formula & symmetry & system & theory & remark & result & experimental value \\
\hline
CuAsSe & Pnma, #62 & silicon substitutional on arsenic, 1 out of 8 & DFT-LDA & - & density of electronic states g(E) within roughly 0.4 eV on either side of the Fermi level 0.202 states/eV per atom & - \\
IrCuAl2 & Cmme, #67 & - & r2SCAN meta-GGA & - & unit-cell parameter a 5.073 Å; length of lattice vector b 8.055 Å; c lattice constant 5.203 Å & a = 5.065 Å (X-ray powder diffraction, on the paper's own axes) \\
chalcopyrite AgInSe2 & - & (110)-oriented surface, d_slab = 4.3 Å & r2SCAN meta-GGA & - & ionization energy 6.1 eV & - \\
Ti3Al & Pmmn & - & r²SCAN+rVV10 & doubtful: it includes the strain energy of another functional's geometry & ΔH_f -0.3 eV/atom & Ti3Al (P63/mmc): formation enthalpy = -100 kJ/mol \\
Ca4Pt3 & R-3m, #166 & - & MACE-MPA-0 (machine-learned potential) & - & ΔH_f -0.8 eV/atom & - \\
LaPdMnGe2 & I-4m2, #119 & neutral palladium-on-germanium antisite, supercell size: 25 atoms, reference: pure elements & r2SCAN meta-GGA & - & E_f 0.8 eV & - \\
In2Ga4P5As & P3m1, #156 & - & DFT-LDA & - & ΔH_f -0.3 eV/atom & - \\
Hf2Ti2VSe10 & C2/m, #12 & freestanding sheet, 1-layer & rVV10 & - & energy of cleavage 0.4 J/m² & - \\
ordered Ta0.5Nb0.5Mo & P4/mmm, #123 & (110)-oriented surface, d_slab = 6.8 Å & DFT (PBEsol) & - & calculated bandgap 0.0 eV & - \\
Ti2RhSi2 & P4/mbm, #127 & (100)-oriented surface, d_slab = 9.1 Å & r2SCAN meta-GGA & - & calculated bandgap 0.0 eV & - \\
NbVFe2 & P4/mmm & W substituting for V, 1 in 8 & r²SCAN+rVV10 & doubtful & substitution energy E_sub 0.7 eV & - \\
MgRhNiIn & F-43m, #216 & (110)-oriented surface, d_slab = 6.6 Å & r2SCAN meta-GGA & - & mean NN distance 2.600 Å; film thickness measured between the outermost atomic centers 4.680 Å; smallest interatomic separation 2.480 Å & - \\
Mg2SiTe4 & I-42m, #121 & - & HSE06 hybrid DFT & - & calculated maximum bandgap in the neighbourhood of the Fermi energy 2.389 eV; calculated HOMO-LUMO gap 2.389 eV & - \\
BaPtN & P42/mmc, #131 & gold substitutional on platinum, 1 out of 8 & HSE06 hybrid DFT & - & density of electronic states g(E) within roughly 0.4 eV on either side of the Fermi level 0.273 states/eV per atom & - \\
NaSbS2 & - & (001) thin film, with a thickness of about 11 Å & HSE06 hybrid DFT & - & calculated bandgap 0.9 eV & - \\
Mo3Cu4Al4 & Cm, #8 & - & DFT (PBEsol) & - & density of electronic states g(E) within roughly 0.4 eV on either side of the Fermi level 0.529 states/eV per atom & - \\
UN2 & Fm-3m, #225 & (111)-oriented surface, d_slab = 12.1 Å & HSE06 hybrid DFT & - & mean NN distance 2.254 Å; film thickness measured between the outermost atomic centers 10.50 Å; smallest interatomic separation 2.249 Å & - \\
ordered Ba0.5Sr0.5Zn & P4/mmm, #123 & - & r2SCAN meta-GGA & - & unit-cell parameter a 3.964 Å; c lattice constant 8.009 Å & - \\
WMo4S4Se6 & Cm, #8 & - & r2SCAN meta-GGA & - & hole effective mass (harmonic mean over directions) 0.836 m0 & - \\
ordered In0.5Al0.5S & I4/mcm, #140 & neutral aluminum interstitial, 32-atom host supercell & DFT-LDA & - & density of electronic states g(E) within roughly 0.4 eV on either side of the Fermi level 0.124 states/eV per atom & - \\
NaCu2N & P4/mmm & - & DFT (PBEsol) & - & cell volume per atom 17 Å3/atom & - \\
Bi2SO6 & C2/c, #15 & hydrogen substitutional on oxygen (site 1 of 3), with 4.17% hydrogen & HSE06 hybrid DFT & - & calculated maximum bandgap in the neighbourhood of the Fermi energy 2.317 eV; calculated HOMO-LUMO gap 1.569 eV; net spin magnetic moment per cell 1 μ_B; maximum atom-resolved spin moment 0.436 μ_B & - \\
Al2NP & Pmc21, #26 & arsenic substitutional on nitrogen, 1 out of 16 & DFT (PBEsol) & - & substitution energy E_sub 2.3 eV & - \\
Y3IrAl3SnGe & P3, #143 & - & optB86b-vdW & - & density of electronic states g(E) within roughly 0.4 eV on either side of the Fermi level 0.300 states/eV per atom & - \\
RuRh2Co & P4/mmm, #123 & (110)-oriented surface, d_slab = 3.7 Å & DFT-LDA & doubtful: it includes the strain energy of another functional's geometry & surface energy 3.1 J/m² & - \\
SnSbAs2 & R3m, #160 & lead substitutional on antimony, 1 out of 7 & r²SCAN+rVV10+SOC & doubtful: it includes the strain energy of another functional's geometry & substitution energy E_sub -0.1 eV & - \\
Ba3SiO5 & I4/mcm, #140 & cesium substitutional on barium (8-fold site), 1 out of 12 & BEEF-vdW & doubtful: it includes the strain energy of another functional's geometry & substitution energy E_sub 4.1 eV & - \\
Sb12Se2Te21 & R3 & middle pair & rVV10 & doubtful: the cell's symmetry or starting geometry may have kept it from a lower structure & pair interaction energy (negative = attractive) -0.132 eV & - \\
CaYIr2Ga & Imm2 & - & HSEsol & - & calculated bandgap 0.0 eV & - \\
Co2PtNi3Al6 & - & (100) thin film, ~12 Å slab cut parallel to {102} of the tetragonal parent structure, with Cu occupying the outermost Co sites & DFT (PBEsol) & - & magnetic moment 0.0 μB per atom & - \\
LaNiGa3 & I-4m2 & (100) surface, 4.2 Å film & r2SCAN meta-GGA & - & surface energy 1.1 J/m² & - \\
Sc3PdAg3O8 & C2/m, #12 & neutral missing scandium atom (site 2 of 2), 30-atom host supercell & HSE06 hybrid DFT & - & net spin magnetic moment per cell 3 μ_B; maximum atom-resolved spin moment 0.786 μ_B & - \\